DFT results

Compound, Symmetry, System, lab value, Theory, Remark, Result
SrSn2Bi2(0001) surface, #166, -, -, r2SCAN, -, surface energy σ 0.24 J/m^2
CaGa2O4, #62, -, -, PBEsol, -, bulk modulus K 123 GPa
Pb7Bi4Te13, #2, -, -, r2SCAN+rVV10, -, mass density 7.67 g/cm3; E_hull (compound itself excluded from the hull) 29 meV/atom; cohesion energy 3.06 eV/atom
Mo3Sb5Te2(211) surface, #139, -, -, r2SCAN+rVV10, -, surface energy σ 1.27 J/m^2
LuBi3O6(111) surface, #13, -, -, r2SCAN, -, surface energy σ 0.39 J/m^2
Sc2BeSi3(20-21) surface, #191, -, -, r2SCAN+rVV10, -, surface energy σ 1.34 J/m^2
ZnSi2PN5, #4, -, -, HSE06, -, computed minimum direct band gap 5.46 eV
InPF6, #205, -, -, r2SCAN+rVV10, -, volume 14.2 Å³/atom
MgSn2O5, #2, -, -, HSE06, -, computed minimum direct band gap 3.91 eV; mass density 6.01 g/cm3; E_hull (compound itself excluded from the hull) 37 meV/atom
orthorhombic MgGeN2, -, -, "MgGeN2 (Pna21): band gap 4.28 eV (film, optical transmittance)", HSE06, -, computed band gap 4.11 eV
Li2VO2, P-3m1, -, -, r2SCAN+U, -, maximum atomic magnetic moment μ_max 2.23 Bohr magnetons; magnetization 0.00 T; energy of the lowest non-ferromagnetic order relative to the ferromagnetic state -164 meV per magnetic atom
Zr3Ta2Si3O, #193, -, -, "Meep, on r2SCAN", -, dense-line contrast of the mask 96.5 %; mask-induced best-focus difference between two pitches 5.3 nm
Al35Si2Sb35, #157, -, -, r2SCAN+rVV10, -, shear modulus of elasticity 30 GPa; E 76 GPa
AgPd2Al5O10H2, R-3m, -, -, r2SCAN, -, shear modulus of elasticity 81 GPa; E 215 GPa
Pd2Bi3, #139, -, -, r2SCAN+rVV10, -, formation energy per atom -0.19 eV/atom
BaCu2O4, Fmmm, temperature: 300, -, Boltzmann equation in the hybrid HSE06, -, "mean phonon thermal conductivity at 300 K from Boltzmann transport with the HSE06 hybrid functional 14.43 W m⁻¹ K⁻¹; κ_L along the lowest-κ direction at 300 K (HSE06, BTE) 3.54 W m⁻¹ K⁻¹; κ_L anisotropy (max/min) at 300 K from the HSE06 phonon BTE 9.92; mode-averaged relative phonon linewidth ⟨Γ/ω⟩ (HSE06 + BTE, 300 K) 1.54 %; ratio of coherences' conductivity κ_C to total lattice thermal conductivity at 300 K (Boltzmann equation, HSE06) 2.52 %"
SrTaN2, #166, -, -, r2SCAN, -, total magnetic moment per atom 0.00 μB/atom
kyanite (Al2SiO5), P-1, temperature: 300, "thermal conductivity 14.16 W/(m K) (kyanite, 293 K)", HSE06, -, "component of the lattice thermal conductivity tensor along c at 300 K (DFT-HSE06, BTE) 23.05 W m⁻¹ K⁻¹"
NaBaTa2O5N, #99, -, -, r2SCAN, -, mass density 7.78 g/cm3; E_hull (compound itself excluded from the hull) 46 meV/atom; cohesion energy 6.53 eV/atom
Nb3Mo2TcAl2, #5, -, -, r2SCAN, -, total magnetic moment per atom 0.00 μB/atom
Bi3ScS6, #148, -, -, r2SCAN+rVV10, -, bulk modulus K 56 GPa
Li2Cu5Be6, R-3m, -, -, r2SCAN, -, mass density 4.88 g/cm3; E_hull (compound itself excluded from the hull) 57 meV/atom; cohesion energy 3.55 eV/atom; DOS(E_F) 0.25 per eV per atom
Li3MgB6C6, #162, spin-orbit: if heavy, -, isotropic Eliashberg theory in r2SCAN, -, T_c from the isotropic Eliashberg equations using r2SCAN with any SOC correction applied 35.6 K
InMoN2, #156, -, -, PBEsol, -, bulk modulus K 157 GPa
InP8N14, #25, -, -, HSE06, -, computed band gap 4.37 eV
LiInSeS, #156, -, -, r2SCAN, -, shear modulus of elasticity 22 GPa; E 57 GPa
LaBO3, Pmma, -, -, r2SCAN, -, formation energy per atom -3.30 eV/atom
Ca11Bi2O11, Pmna, -, -, "r2SCAN, for the best-conducting or the mean polarisation", above a zero of ε1 at 0.40 eV that is too damped to count, ħω_p of the lowest plasmon (most conductive polarisation or polarisation average) 2.69 eV
KPt2Zn2, I4/mmm, -, -, r2SCAN, -, second-highest principal plasma energy divided by the highest 0.63; planar-surface α_s 46 %; visible light transmittance of a film 10 nm thick 32 %; plasmonic FOM (−Re ε/Im ε) at 633 nm 0.00; reflectance R at λ = 633 nm 47 %; ΔR between polarizations at 633 nm 14 points
CuSiPS(01-18) surface, #160, -, -, r2SCAN+rVV10, may be polar, surface energy σ 1.00 J/m^2
ZnBeSiO4, #148, -, -, r2SCAN, -, formation energy per atom -2.55 eV/atom
SmScO3, #62, -, -, r2SCAN, 4f moments left out, total magnetic moment per atom 0.00 μB/atom